Calculated properties

| compound | symmetry | system | functional | remark | result | measured |
|---|---|---|---|---|---|---|
| Sn1 Te1 Tm2 | I4$_{1}$/amd | (001)-oriented surface | r²SCAN | on (001), next to Sn and Tm | r2SCAN dissociative adsorption energy of H$_{2}$ (adjacent fragments) 0.56 eV | - |
| Fe1 Mn2 N1 Zn1 | P4/mmm | (100)-oriented surface | RPBE | on the MnZn side of (100), next to Mn and Zn | DFT-RPBE energy of side-by-side N$_{2}$ dissociation products 1.54 eV | - |
| Co3 Mn2 Si1 | P$\bar{3}$m1 | - | r²SCAN | - | formation energy from the elements -0.36 eV per atom | - |
| zircon-type yttrium arsenate | I4$_{1}$/amd | N interstitial defect ($\mathrm{N_{i}}$) | r²SCAN | with the framework broken | interstitial nitrogen binding energy -4.19 eV | - |
| Br2 Cs4 Se1 | I4$_{1}$/amd | - | r2SCAN+rVV10 | - | formation energy from the elements -1.68 eV per atom | - |
| B8 Nb7 Ru6 | P6/m | (10$\bar{1}$0)-oriented surface | r²SCAN | - | r2SCAN molecular adsorption energy of H$_{2}$O -1.02 eV | - |
| Ga1 O6 Ta1 Ti1 | P4$_{2}$nm | (110)-oriented surface | band alignment (HSE06, as a correction to r2SCAN) | - | conduction-band discontinuity ΔE$_{C}$ with respect to InP (HSE06 hybrid functional) -0.72 eV; HSE06 valence band offset (hole barrier) from InP 2.93 eV; HSE06 barrier min(Φ$_{e}$, Φ$_{h}$) for injection from InP at the most stable surface -0.72 eV | - |
| Cd1 Ge2 Mg1 P4 | I$\bar{4}$ | Ga at the Ge position ($\mathrm{Ga_{Ge}}$) | r2SCAN, against HSE06's band edges | - | E$_{C}$ − E$_{D}$ 2.04 eV; trap depth of the deepest defect level, relative to the nearest band edge 0.14 eV; acceptor ionization energy 0.14 eV | - |
| Be35 Mo1 O36 | P3m1 | - | r²SCAN | - | total magnetic moment per atom 0.06 μB/atom | - |
| Pt7ZnGe2 | I4/mmm | (001) surface | BEEF-vdW, on RPBE's structures | - | BEEF-vdW hydrogen adsorption energy E$_{ads}$ -0.17 eV; OOH adsorption energy (BEEF-vdW) 3.11 eV; difference in adsorption energies (H minus OOH) at the BEEF-vdW level -3.28 eV | - |
| Cu1 O2 Rb1 | Cmcm | - | r2SCAN+U | - | calculated band-gap energy 1.54 eV | - |
| Ga2 Ge1 N4 Zn1 | I$\bar{4}$2m | - | DD-RSH-CAM | - | calculated band gap energy E$_{g}$ from DD-RSH-CAM 3.49 eV | Ga2 Ge1 N4 Zn1 (alloy, P63mc): band gap = 3.02 eV |
| Ge1 Rb2 Se3 | C2/m | - | r²SCAN | - | formation energy from the elements -1.03 eV per atom | - |
| GdI2 | P63/mmc | - | r2SCAN+rVV10 | - | calculated band-gap energy 0.77 eV | - |
| Bi1 S6 Sc3 | C2/c | - | the study of doping limits (r2SCAN+rVV10, against HSE06's band edges) | - | Fermi-level limit for hole doping, measured upward from the top of the valence band 0.61 eV; n-type doping limit below the conduction band minimum 0.66 eV; larger of the doping-limit offsets E$_{C}$ − E$_{lim}$(n) and E$_{lim}$(p) − E$_{V}$ 0.66 eV | - |
| Mo1 Zn3 | Pm$\bar{3}$m | (111)-oriented surface | r²SCAN | on (111), next to Mo | E$_{a}$(H$_{2}$O* dissociation, r2SCAN) 0.72 eV; r2SCAN transition-state energy for H$_{2}$O dissociation -0.018 eV | - |